Calculated properties

[r²SCANh] orthorhombic Ga4NPAs2 (Amm2): computed widest gap near the Fermi level = 0.266 eV, computed gap between filled and empty levels = 0.266 eV
[DD-RSH-CAM] Cd3Zn3SSe5 (P3m1), neutral Cd vacancy (site 3 of 3), 36-atom cell (remark: doubtful: the moment doesn't fit the electron count, so bands are partly filled on this k-mesh): computed widest gap near the Fermi level = 1.049 eV, computed gap between filled and empty levels = 0.000 eV, net spin moment of the cell = 0.500 μB, largest spin moment on one atom = 0.070 μB
[evGW0@r²SCAN] rhombohedral CrRbC2O6 (R-3), neutral C(i), 40-atom cell: computed widest gap near the Fermi level = 5.182 eV, computed gap between filled and empty levels = 5.182 eV
[HSE06+D3(BJ)] rhombohedral GaS (R-3m), Ti(Ga), 1 in 14 (remark: doubtful): computed widest gap near the Fermi level = 1.890 eV; vs measured: GaS (3-layer polytype, R-3m): band gap 2.55 eV (film, room-temperature photoluminescence)
[HSE06 hybrid DFT] BeCN2 (I-42d): computed widest gap near the Fermi level = 5.829 eV, computed gap between filled and empty levels = 5.829 eV
[HSE06 hybrid DFT] trigonal Pb6SSe2Te3 (P3m1): computed widest gap near the Fermi level = 0.863 eV, computed gap between filled and empty levels = 0.863 eV
[SOGGA11-X] monoclinic SiO2 (P2_1), Pd(Si) (site 2 of 2), 1 in 16 (remark: doubtful): computed widest gap near the Fermi level = 3.936 eV; vs measured: undoped SiO2 (phase not stated): band gap 9.0 eV (300 K)
[HSE06 hybrid DFT] Zn3Se2Te (I-4m2): computed widest gap near the Fermi level = 2.058 eV, computed gap between filled and empty levels = 2.058 eV
[sX-LDA] Ba3MnNb2O9 (P-3m1), neutral O vacancy (next to 1 Mn and 1 Nb), 30-atom cell (remark: doubtful: the moment doesn't fit the electron count, so bands are partly filled on this k-mesh): computed widest gap near the Fermi level = 2.349 eV, computed gap between filled and empty levels = 0.000 eV, net spin moment of the cell = 8.5 μB, largest spin moment on one atom = 4.668 μB
[DD-r²SCANH] rhombohedral Cd3MgSeTe3 (R3m): computed widest gap near the Fermi level = 1.910 eV, computed gap between filled and empty levels = 1.910 eV
[HSE06 hybrid DFT] TlGaO2 (Ima2): computed widest gap near the Fermi level = 3.245 eV, computed gap between filled and empty levels = 3.245 eV
[HSE06 hybrid DFT] tetragonal CdTe (P4_2/mnm): computed widest gap near the Fermi level = 1.683 eV, computed gap between filled and empty levels = 1.683 eV; vs measured: CdTe (phase not stated): band gap 1.5 eV (bulk crystal)
[HSE06 hybrid DFT] chalcopyrite MgGeP2, Zr(Mg), 1 in 10: computed widest gap near the Fermi level = 1.014 eV, computed gap between filled and empty levels = 0.615 eV, net spin moment of the cell = 2 μB, largest spin moment on one atom = 0.762 μB; vs measured: undoped MgGeP2 (sphalerite, F-43m): band gap 2.0 eV
[HSE06 hybrid DFT] Fe3Al2Si3 (P-1), Hg substituting for Al (15-fold site), 1 in 8: computed widest gap near the Fermi level = 0.605 eV, computed gap between filled and empty levels = 0.000 eV; vs measured: undoped Fe3Al2Si3 (P-1): band gap 0.18 eV (polycrystal, Arrhenius plot of resistivity)
[r2SCAN meta-GGA] Ga7Te10 (R32), In substituting for Ga (site 1 of 3), 1 in 14: computed widest gap near the Fermi level = 1.169 eV, computed gap between filled and empty levels = 1.169 eV
[HSE06+D3(BJ)] trigonal Mo2ZrO8 (P-3m1), Cu(Mo), 25% Cu (remark: doubtful): computed widest gap near the Fermi level = 1.075 eV
[HISS] monoclinic AuCs4HCl2 (P2/m): computed widest gap near the Fermi level = 3.615 eV, computed gap between filled and empty levels = 3.615 eV
[HSE06 hybrid DFT] tetragonal Ga3CuAs2Te2 (P-4m2), Bi(As), 1 in 8: computed widest gap near the Fermi level = 0.703 eV, computed gap between filled and empty levels = 0.703 eV
[LC-ωPBE] monoclinic MnCO3 (P2/c), neutral V(C), 40-atom cell (remark: not the ground state; doubtful): computed widest gap near the Fermi level = 5.246 eV, computed gap between filled and empty levels = 5.246 eV
[r2SCAN meta-GGA] cubic SnHfMg4O8 (F-43m), neutral H(i), 28-atom cell: computed widest gap near the Fermi level = 2.957 eV, computed gap between filled and empty levels = 0.000 eV
[AK13] tetragonal perovskite HfSrO3, Ru(Hf), 1 in 6 (remark: doubtful): computed widest gap near the Fermi level = 1.272 eV; vs measured: undoped HfSrO3 (cubic perovskite, Pm-3m): band gap 6.1 eV
[HSE06 hybrid DFT] rhombohedral Au3K2CsSb2 (R-3m): computed widest gap near the Fermi level = 1.469 eV, computed gap between filled and empty levels = 1.469 eV
[vdW-DF-C09] cubic NbAlSr2O6 (Fm-3m), Cu(Nb), 1 in 4: computed widest gap near the Fermi level = 2.676 eV, computed gap between filled and empty levels = 0.000 eV
[HSE06 hybrid DFT] trigonal Hg2CdMgSe4 (P3m1), neutral Li(i), 32-atom cell: computed widest gap near the Fermi level = 0.657 eV, computed gap between filled and empty levels = 0.000 eV